First-principles data

ReSeTe, two-dimensional structure, in the WSeTe lattice
functional: GGA-PBEsol
density of states within about 0.2 eV of the Fermi level: 0.347 states/eV per atom

orthorhombic titanium niobium germanide (Ti5Nb5Ge6) in Amm2
functional: GGA-PBE
density of states within about 0.4 eV of the Fermi level: 0.719 states/eV per atom

PtGe in Pm-3m
functional: PET-OMat-S (machine-learned potential)
volume: 16.3 Å³/atom
expt.: PtGe (Pnma): volume 16.08 Å³/atom (diffraction)

orthorhombic SiO2 in C2221, under uniaxial strain of +2% in the [001] direction
functional: LAK
energy relative to the unstrained cell: 0.443 meV/atom
uniaxial stress, positive in tension: 1.072 GPa